Simulation summary

crystal & symmetry & system & method & result & lab value \\
\hline
monoclinic LaAgTi₂O₆ & #7 & - & r²SCANh & calculated E_g^dir 2.79 eV; calculated band gap in the presence of spin-orbit coupling 2.76 eV; D_calc 6.25 g/cm3; energy above the convex hull of competing phases 22 meV atom⁻¹ & - \\
orthorhombic NiFeF₄ & #65 & - & r²SCAN+U & calculated E_g^dir 3.32 eV & - \\
monoclinic Y₂AlTeSeBr₃Cl₂ & #5 & - & hybrid DFT (HSE06) & calculated E_g^dir 3.65 eV & - \\
rhombohedral K₄CdBi₂ & #166 & - & hybrid DFT (HSE06) & calculated E_g^dir 0.91 eV; calculated band gap in the presence of spin-orbit coupling 0.43 eV & - \\
zinc blende GaN & #216 & - & hybrid DFT (HSE06) & calculated E_g^dir 3.00 eV; calculated band gap in the presence of spin-orbit coupling 3.00 eV; D_calc 6.11 g/cm3; energy above the convex hull of competing phases 10 meV atom⁻¹ & band gap 3.28 eV, band gap 3.3 eV (cubic), density 6.095 g/cm³ (zincblende) \\
triclinic Mg₈TiSn₇N₁₆ & #1 & - & hybrid DFT (HSE06) & calculated E_g^dir 2.38 eV & - \\
monoclinic SrLu₃AlSiO₉ & #14 & - & hybrid DFT (HSE06) & calculated E_g^dir 5.97 eV & - \\
LiCuO2 & P21/c & - & hybrid DFT (HSE06) & calculated E_g^dir 2.80 eV; D_calc 4.66 g/cm3; energy above the convex hull of competing phases 48 meV atom⁻¹ & - \\
monoclinic BiB₃O₆ & #4 & no spin & DFT (r2SCAN) & calculated E_g^dir 4.79 eV & - \\
Tl2Nb2O7 & Ima2 & - & SCAN & calculated E_g^dir 0.64 eV & - \\
monoclinic InSe & #9 & - & hybrid DFT (HSE06) & calculated E_g^dir 1.29 eV & InSe (rhombohedral, R3m): smallest direct gap 1.35 eV \\
Cs2HgSiTe4 & C2/c & - & hybrid DFT (HSE06) & calculated E_g^dir 1.65 eV & - \\
monoclinic Al₃SiP₂ON₇ & #6 & - & DFT (r2SCAN) & calculated E_g^dir 2.98 eV & - \\
α-Mg₃Bi₂ & #164 & - & hybrid DFT (HSE06) & calculated E_g^dir 0.32 eV & - \\
monoclinic HfNbWO₆(AsO₄) & #3 & - & r²SCAN+rVV10 & calculated E_g^dir 2.09 eV & - \\
Os8Al4Ge3Si6 & C2/c & - & DFT (r2SCAN) & calculated E_g^dir 0.86 eV & - \\
magnesiochromite (MgCr₂O₄) & - & - & r²SCAN+U & calculated E_g^dir 3.25 eV & MgCr2O4 (Fd-3m): optical gap 1.95 eV (nanostructure, diffuse reflectance) \\
tetragonal SrPt₂S₃ & #92 & - & DFT (r2SCAN) & calculated E_g^dir 1.72 eV & - \\
Ga5As5H5I2BrCl2 & Pmn21 & - & HSE06+D3 & calculated E_g^dir 2.41 eV; calculated band gap in the presence of spin-orbit coupling 2.27 eV; D_calc 4.15 g/cm3; energy above the convex hull of competing phases 44 meV atom⁻¹ & - \\
tetragonal KCuO₂ & #127 & - & r²SCAN+U & calculated E_g^dir 1.96 eV & - \\
CuPd2O3 & Cccm & - & r²SCAN+U & calculated E_g^dir 0.80 eV & - \\
KGeNbO5 & Pnma & - & hybrid DFT (HSE06) & calculated E_g^dir 5.53 eV; calculated band gap in the presence of spin-orbit coupling 5.23 eV & - \\
orthorhombic TaON & #29 & - & r²SCANh & calculated E_g^dir 2.85 eV; calculated band gap in the presence of spin-orbit coupling 2.85 eV; D_calc 11.30 g/cm3; energy above the convex hull of competing phases 60 meV atom⁻¹ & TaON (C2/m): smallest direct gap 2.59 eV (powder, optical); TaON (P21/c): band gap 2.25 eV (powder, optical) \\
monoclinic La₂CdPdO₆ & #14 & - & hybrid DFT (HSE06) & calculated E_g^dir 3.03 eV; calculated band gap in the presence of spin-orbit coupling 2.99 eV; D_calc 7.32 g/cm3; energy above the convex hull of competing phases -2 meV atom⁻¹ & - \\